Calculated properties

According to r2SCAN+D3(BJ), Ba2CaZn3O3S3 in R3 (-4.5% biaxial strain in the (0001) plane, other dimensions held) has a calculated band-gap energy of 3.54 eV. At the DFT-PBEsol level, zinc-blende AlP in F-43m (+3.6% uniaxial strain along [111]) shows a V/N of 20.9 Å^3/atom. According to DFT (LDA), LaAlSn in P-6m2 has a D(E) averaged from about 0.2 eV below to about 0.2 eV above EF of 0.181 states/eV per atom. At the DFT-HSE06 level, epsilon-Ag3Sn in Pmmn (+1.5% uniaxial strain along [010]) (remark: without LO-TO splitting) shows a highest optical phonon frequency at Γ of 155 cm^-1. According to DFT (LDA), CsHgInCl6 in P312 has an elastic stiffness constant C33 of 18.27 GPa, an elastic stiffness constant C44 of 8.39 GPa, a Poisson's ratio (Voigt–Reuss–Hill average) of 0.378, a polycrystalline longitudinal sound velocity of 2.642 km/s, a polycrystalline shear wave velocity of 1.169 km/s and a θD^el of 123.8 K. At the DFT-r2SCAN level, GaP in I4mm shows a V/N of 17.9 Å^3/atom. Measurements on GaP (F-43m) find a volume of 20.24 Å³/atom (diffraction). At the DFT-PBEsol level, Sc3GeTe2 in P-3m1 shows an elastic stiffness constant C33 of 105.6 GPa, an elastic stiffness constant C44 of 56.11 GPa, a direction-averaged Drude plasma frequency of 3.733 eV, an ωp (basal plane) of 3.762 eV, a bare c-axis plasma frequency ωp,c of 3.674 eV and a directionally averaged resistivity–mean free path product of 20.09 10⁻¹⁶ Ω m². According to WC, Au2ZnSiS4 in I-42m has an E_form of -0.33 eV/atom. At the DFT-r2SCAN level, SrTl2P2 in P6_3/mmc shows a G_Hill of 29.44 GPa, an E_Hill of 73.02 GPa, an elastic stiffness constant C11 of 89.38 GPa, an elastic stiffness constant C12 of 24.06 GPa, an elastic stiffness constant C13 of 26.10 GPa and an elastic stiffness constant C33 of 89.87 GPa. At the r2SCAN+D3(BJ)-ATM level, Ca2Y4SO7 in R3m (on the lattice of Ca2In4SO7) shows a static dielectric constant ε0 of 13.1. According to optB88-vdW, IrPtAl2 in Pmmm has a D(E) averaged from about 0.2 eV below to about 0.2 eV above EF of 0.253 states/eV per atom and an average Fermi velocity of 8.873 10⁵ m/s. According to DFT-PBEsol, PbZn4Se5 in Imm2 has a lowest zone-centre optic mode frequency (negative when imaginary) of 18.76 cm^-1, a ⟨ε∞⟩ of 8.111 and a long-wavelength refractive index n∞ averaged over polarisation directions of 2.848.